Calculated properties

CuNi₃O₆ (Cmmm, no. 65)
functional: r2SCAN
bulk modulus: 222 GPa

B₄C (boron carbide) (Cc, no. 9)
functional: r2SCAN
bulk modulus: 246 GPa
experiment: B4C (R-3m): bulk modulus 253.7 GPa (298 K)

Mg2SiSe4 (I-4)
functional: r2SCAN+rVV10
bulk modulus: 38 GPa

O'3-NaNiO2 (C2/m)
functional: r2SCAN
bulk modulus: 131 GPa
experiment: bulk modulus 119.6 GPa (monoclinic Jahn-Teller distorted layered, 290 K, high-pressure neutron powder diffraction)